{"formula": "PbSiGe2", "sg": "P3m1, No. 156", "xc": "PET-MAD-S 1.6 (machine-learned potential)", "remark": "without LO-TO splitting", "top zone-centre optical mode [cm^-1]": 362}
{"formula": "GaAl2PAs2", "sg": "P3m1, No. 156", "case": "under uniaxial strain of +1.5% in the [0001] direction, other dimensions fixed", "xc": "PBE", "remark": "without LO-TO splitting", "top zone-centre optical mode [cm^-1]": 391}
{"formula": "InAl3N2P2", "sg": "Pm", "xc": "PBE", "remark": "without LO-TO splitting", "top zone-centre optical mode [cm^-1]": 602}
{"formula": "CuInSe2", "sg": "P3m1, No. 156", "case": "+2% equibiaxial strain in (0001)", "xc": "vdW-DF-cx", "remark": "without LO-TO splitting", "top zone-centre optical mode [cm^-1]": 222, "observed": "unstrained CuInSe2 (I-42d): highest zone-centre phonon = 212 cm⁻¹ (unpolarised far-infrared reflectivity)"}
{"formula": "WO3", "sg": "Pm-3m, No. 221", "case": "under uniaxial strain of +1.6% in the [001] direction", "xc": "LDA", "remark": "without LO-TO splitting", "top zone-centre optical mode [cm^-1]": 602}
{"formula": "Ge3Si", "sg": "R3m", "case": "-3% biaxial strain in the (10-10) plane", "xc": "Tersoff (force field)", "remark": "without LO-TO splitting", "top zone-centre optical mode [cm^-1]": 460}
{"formula": "ScSn2TaO6", "sg": "Pmm2, No. 25", "xc": "SevenNet-0 (machine-learned potential)", "remark": "without LO-TO splitting", "top zone-centre optical mode [cm^-1]": 755}
{"formula": "α-Ti", "case": "-0.5% equibiaxial strain in (0001)", "xc": "PBEsol", "remark": "without LO-TO splitting", "top zone-centre optical mode [cm^-1]": 193}